Simulation summary

Task: estimate the r2SCAN result for PbCdSn2Te4 (space group P2/m) (-0.8% uniaxial strain along [001]).
Answer: energy relative to the unstrained cell 0.310 meV/atom and uniaxial stress, positive in tension -0.388 GPa

Q: What does B3LYP give for Cs2NaTlF6 (space group Fm-3m)?
A: The volume is 19 Å³/atom.

Q: What does r2SCAN+D3(BJ) give for Au2N2C2SO (space group Pm)?
A: The volume is 18 Å³/atom.

Task: estimate the PBEsol result for Cs4TlI4Cl (space group I4) (-1.6% uniaxial strain along [100]).
Answer: volume 50 Å³/atom

Q: What does MACE-MPA-0 (machine-learned potential) give for Mg3Cd3HfO8 (space group C2/m)?
A: The highest zone-centre vibration of the computed cell is 609.4 cm⁻¹ and the energy of mixing from Mg6HfO8 and Cd6HfO8 in the Fm-3m structure is 58.42 meV/atom.

Task: estimate the PET-OMAD-S (machine-learned potential) result for NbZr3C2N2 (space group Cmmm) (remark: without LO-TO splitting).
Answer: top optical phonon 620 cm-1

Q: What does HSE06+D3(BJ) give for Hg4TeSe3 (space group Pm)?
A: The theoretical band gap is 0.7 eV.

Q: What does AM05 give for AcAg2BSe3S (space group P1) (remark: doubtful: it includes the strain energy of another functional's geometry)?
A: The energy of mixing from AcAg2BS4 and AcAg2BSe4 in the I222 structure is 3.518 meV/atom.

Task: estimate the PET-OMAD-S (machine-learned potential) result for CsCl-type LuPd (space group Pm-3m).
Answer: volume 20 Å³/atom
In the lab, LuPd (Pm-3m) shows a volume of 19.91 Å³/atom (diffraction).

Q: What does r2SCAN+D3(BJ) give for ZrWS4 (space group P2/m)?
A: The volume is 20 Å³/atom.

Task: estimate the r2SCAN result for zirconium monogermanide (space group Cmcm) (+1.5% biaxial strain in the (001) plane).
Answer: longest distance from Zr to its first shell of neighbours 3.073 Å and strain normal to the (001) plane -1.219 %

Task: estimate the PBEsol result for Sn4CdSeTe4 (space group R3m).
Answer: volume 29 Å³/atom

Task: estimate the PBEsol result for PdZn3N (space group Pm-3m).
Answer: bulk modulus 133 GPa

Task: estimate the PBEsol result for SrAg5In (space group I-4m2).
Answer: density of states within about 0.2 eV of the Fermi level 0.365 states/eV per atom, shear modulus (Hill average) 23.54 GPa, Young's modulus (Hill average) 64.16 GPa, elastic constant C11 110.1 GPa, elastic constant C12 67.03 GPa and elastic constant C13 51.20 GPa

Task: estimate the PBEsol result for YTaGe (space group P4/nmm) (remark: doubtful: the average over energy may be far from the value at the Fermi level itself, and can even change the other way).
Answer: density of states within about 0.2 eV of the Fermi level 0.989 states/eV per atom

Q: What does r2SCAN give for In2Ga5N7 (space group R3m)?
A: The lowest optical phonon at the zone centre (negative if imaginary) is 50.27 cm⁻¹.

Task: estimate the rVV10 result for CdPbSSe (space group P-6m2).
Answer: lowest optical phonon at the zone centre (negative if imaginary) 28.03 cm⁻¹

Task: estimate the PBEsol result for ScZrPSe (space group R3m).
Answer: density of states within about 0.2 eV of the Fermi level 0.291 states/eV per atom, mean Fermi velocity 3.301 10⁵ m/s, shear modulus (Hill average) 60.74 GPa, Young's modulus (Hill average) 153.7 GPa, elastic constant C11 173.3 GPa and elastic constant C12 62.72 GPa

Q: What does HSE06 give for NbWSiC3 (space group P3m1)?
A: The bulk modulus is 235 GPa.

Task: estimate the PBEsol result for silver gallium telluride (space group P-4m2).
Answer: bulk modulus 49 GPa
Experimentally, AgGaTe2 (I-42d) has a bulk modulus of 41.21 GPa (powder).

Task: estimate the HSE06 result for Rb2KBr3 (space group P-3m1).
Answer: lattice constant a 4.860 Å, lattice constant c 11.91 Å, density 3.066 g/cm³ and mean distance to the nearest neighbour 3.420 Å

Task: estimate the r2SCAN result for δ-Pd2Al3 (space group P-3m1) (remark: without LO-TO splitting).
Answer: top optical phonon 338 cm-1

Task: estimate the TPSS result for In4NP2Sb (space group P-4m2).
Answer: energy of formation 0.1 eV/atom

Q: What does PET-MAD-S 1.6 (machine-learned potential) give for MgZnSe2 (space group R-3m) (remark: without LO-TO splitting)?
A: The top optical phonon is 276 cm-1.

Q: What does AM05 give for KRbNa2Cd2Te4 (space group C222) (remark: doubtful: it includes the strain energy of another functional's geometry)?
A: The energy of formation is -0.7 eV/atom.

Q: What does PBEsol give for Y2ScIn2 (space group Immm)?
A: The energy of formation is -0.4 eV/atom.

Q: What does r2SCAN give for NaIn2GaF6 (space group Fm-3m)?
A: The lattice constant a is 8.396 Å, the density is 4.897 g/cm³, the mean distance to the nearest neighbour is 2.158 Å and the mean distance from In to its 12 nearest neighbours is 2.975 Å.

Q: What does HSE06 give for In4GaAs4Sb (space group R3m)?
A: The volume is 29 Å³/atom.

Q: What does r2SCAN+SOC give for ZrVSn (space group I4/mmm)?
A: The volume is 20 Å³/atom.

Task: estimate the r2SCAN result for Au2CdSiS4 (space group Pmn2_1).
Answer: energy of formation -0.4 eV/atom

Task: estimate the PBEsol result for ZrRhNiIn (space group F-43m).
Answer: energy of formation -0.6 eV/atom

Q: What does LDA give for Ba2FeInO6 (space group Fm-3m) (remark: not the ground state)?
A: The net moment is 0.3 μB/atom.